Benchmark for CH7N3O4S (P21/c)

### Volume
| source | value | notes |
|---|---|---|
| experiment | 9.35 Å³/atom | diffraction |
| r2SCAN+rVV10 | 8.68 Å³/atom | calculated |